DFT results

G₀W₀@r2SCAN predicts that Ba3TeS2 (space group P-3m1) has a theoretical G0W0 band gap of 3.02 eV.
G₀W₀@r2SCAN predicts that Cd3GaS4Cl (space group I-4) has a theoretical G0W0 band gap of 2.83 eV.
G₀W₀@r2SCAN predicts that Ge10Se17F6 (space group C2) has a theoretical G0W0 band gap of 2.73 eV.
G₀W₀@r2SCAN predicts that Ba12TiO8(O2)6 (space group I4/mmm) has a theoretical G0W0 band gap of 3.60 eV.
G₀W₀@r2SCAN gives Ca2Y2HfSi3O13 (space group P-1) a theoretical G0W0 band gap of 8.01 eV.
G₀W₀@r2SCAN predicts that Li2(NH3)2AsH (space group C2) has a theoretical G0W0 band gap of 3.70 eV.
G₀W₀@r2SCAN predicts that CsMgScSe2S (space group P2_1/m) has a theoretical G0W0 band gap of 3.63 eV.
G₀W₀@r2SCAN predicts that CdZn4S5 (space group P3m1) has a theoretical G0W0 band gap of 2.85 eV. In the lab, CdZn4S5 (alloy, F-43m) shows a band gap of 3.25 eV (film, 190 nm, optical absorption).